DFT results

Formula  Symmetry  System  Theory  Remark  Result  experiment
fluorite cadmium fluoride  Fm-3m  -  DFT (PBE)  -  atomic volume 13.8 Å³/atom  volume = 13.03 Å³/atom (diffraction)
4H-silver  -  -  r2SCAN meta-GGA  -  stiffness matrix element C13 75.72 GPa; stiffness matrix element C33 168.9 GPa; stiffness matrix element C44 27.87 GPa; VRH Poisson's ratio 0.371; longitudinal sound velocity vl (polycrystalline) 3.717 km/s; polycrystalline shear wave velocity 1.683 km/s  Ag (Fm-3m): Poisson's ratio = 0.38 (298 K), longitudinal speed of sound = 3704 m/s (293 K), transverse speed of sound = 1.6 km/s (0.99 fine)
hexagonal AuNiSn2  P-6m2  (0001) in-plane biaxial strain of -3.6%, no out-of-plane cell relaxation  DFT-LDA  -  density of states within about 0.2 eV of the Fermi energy 0.362 states/eV per atom  -
orthorhombic Co4Fe3Mn5  Pmmm  -  DFT (PBE)  doubtful  formation energy -0.01 eV/atom  -
Fe3Ge  Pm-3m  -  CHGNet 0.3.0 (machine-learned potential)  -  Hill shear modulus 20.53 GPa; Young's modulus E in the Hill approximation 57.83 GPa; stiffness matrix element C11 110.1 GPa; stiffness matrix element C12 103.0 GPa; stiffness matrix element C44 52.70 GPa; VRH Poisson's ratio 0.409  -
calcite-type gallium borate  R-3c  (0001) in-plane biaxial strain of +1.5%  DFT (PBE)  -  electron band mass 0.51 m0  -
tetragonal AlCuNi  I4mm  -  DFT (PBEsol)  -  atomic volume 11.7 Å³/atom  -
Bi4S3Te3  R3m  +2% uniaxial strain along [1-100]  PET-MAD-S 1.6+D3(BJ) (machine-learned potential)  -  E_strain 2.044 meV atom⁻¹; σ_uniaxial (tensile > 0) 1.094 GPa  -
tetragonal Cl2CsRb  P4/mmm  (001) in-plane biaxial strain of +2%, no out-of-plane cell relaxation  PBE+D3(BJ)  -  calculated lowest direct band-gap energy E_dir 4.703 eV  -
B2 CoAl  Pm-3m  -  r2SCAN meta-GGA  -  atomic volume 11.3 Å³/atom  -
trigonal Bi4SnTe7  P-3m1  (0001) in-plane biaxial strain of +1.2%  rev-vdW-DF2  -  E_strain 1.842 meV atom⁻¹; mean in-plane normal stress in the tension-positive convention 0.719 GPa  -
GeSb2Te4  -  sheet  r2SCAN meta-GGA  doubtful  E_vac − E_CBM 4.17 eV  -
orthorhombic Mg3O7Zr2  Cmc21  -  rigid-ion Morse (force field)  without LO-TO splitting  ω_max(Γ) 867 1/cm  -
hexagonal PbS2V  P63/mmc  (11-20) in-plane biaxial strain of -3%, no out-of-plane cell relaxation  rev-vdW-DF2  doubtful  density of states within about 0.2 eV of the Fermi energy 0.317 states/eV per atom  -
tetragonal Au2CdSe4Sn  I-42m  -  DFT (PBEsol)  -  atomic volume 27.1 Å³/atom  -
hexagonal GePd4Si  P-6  -  DFT (PBEsol)  -  length of lattice vector a 6.564 Å; c-axis length 6.917 Å; ρ 10.16 g/cm³; average nearest-neighbour interatomic distance 2.478 Å; minimum first-shell coordination distance d_min of Si 2.427 Å; maximum first-shell bond length around silicon 2.579 Å  -
CdGa2SnO6  P-3m1  on the lattice of CdAl2SnO6  HSE06 hybrid DFT  -  calculated electronic band gap 0.98 eV  -
rhombohedral AlInO3  R32  (0001) in-plane biaxial strain of +0.5%  MACE-MPA-0 (machine-learned potential)  -  E_strain 0.680 meV atom⁻¹; mean in-plane normal stress in the tension-positive convention 1.994 GPa  -
NaCsSe  P4/nmm  -  WC  -  atomic volume 35.8 Å³/atom  volume = 33.56 Å³/atom (diffraction)
Al2InGaO6  R3  -  DFT-LDA  -  length of lattice vector a 4.981 Å; c-axis length 13.22 Å; ρ 5.864 g/cm³; average nearest-neighbour interatomic distance 1.896 Å  -
rhombohedral Al2CeO6Pb  R32  (0001) in-plane biaxial strain of -3.6%, no out-of-plane cell relaxation  HSE06 hybrid DFT  doubtful: the step to a band edge, which was taken from another method's bands, may not hold here  calculated electronic band gap 1.10 eV  -
CoNi2Cu  P2/m  -0.8% uniaxial strain along [010]  DFT (PBEsol)  -  length of lattice vector a 4.312 Å; unit-cell edge length b 2.423 Å; c-axis length 4.332 Å; ρ 9.418 g/cm³; average nearest-neighbour interatomic distance 2.423 Å; minimum first-shell coordination distance d_min of Ni 2.423 Å  -
LiIn3  Pm-3m  on the lattice of YIn3  r2SCAN meta-GGA  -  longitudinal sound velocity vl (polycrystalline) 2.561 km/s; polycrystalline shear wave velocity 1.181 km/s; elastic-constant Debye temperature TD 136.2 K  -
tetragonal LuO6Pb2Ta  P4/mmm  -  CHGNet 0.3.0 (machine-learned potential)  -  atomic volume 14.5 Å³/atom  -
Gd2Ru3Ge5  Ibam  -  PBE+U  -  largest atomic spin magnetic moment 6.910 Bohr magnetons  -
hexagonal InS4SnTa2  P-6m2  -  DFT (PBE)  -  calculated electronic band gap 0.00 eV  -
MgCuP  Pnma  +2% biaxial strain in the (100) plane, other dimensions held  DFT (PBEsol)  without LO-TO splitting  ω_max(Γ) 321 1/cm  -
rhombohedral AgCu2Ni  R-3m  -  MACE-MPA-0 (machine-learned potential)  -  atomic volume 13.4 Å³/atom  -
trigonal Pt2SnTe6  P-3m1  -2% [1-100] uniaxial strain  PBE+D3(BJ)  -  density of states within about 0.2 eV of the Fermi energy 0.471 states/eV per atom; E_strain 2.417 meV atom⁻¹; σ_uniaxial (tensile > 0) -1.433 GPa  -
beta-silicon nitride  P63/m  under an applied pressure of 1.5 GPa  DFT (PBE)  -  atomic volume 10.6 Å³/atom  Si3N4 (P63/m) at ambient pressure: volume = 10.42 Å³/atom (diffraction)
hexagonal Pb2Y  P6/mmm  -  PET-MAD-S 1.6 (machine-learned potential)  -  B0 56 GPa  -
trigonal As2GaIn2P  P3m1  -  DFT (PBEsol)  -  Hill shear modulus 31.76 GPa; Young's modulus E in the Hill approximation 81.45 GPa; stiffness matrix element C11 109.6 GPa; stiffness matrix element C12 41.10 GPa; stiffness matrix element C13 34.45 GPa; stiffness matrix element C33 122.3 GPa  -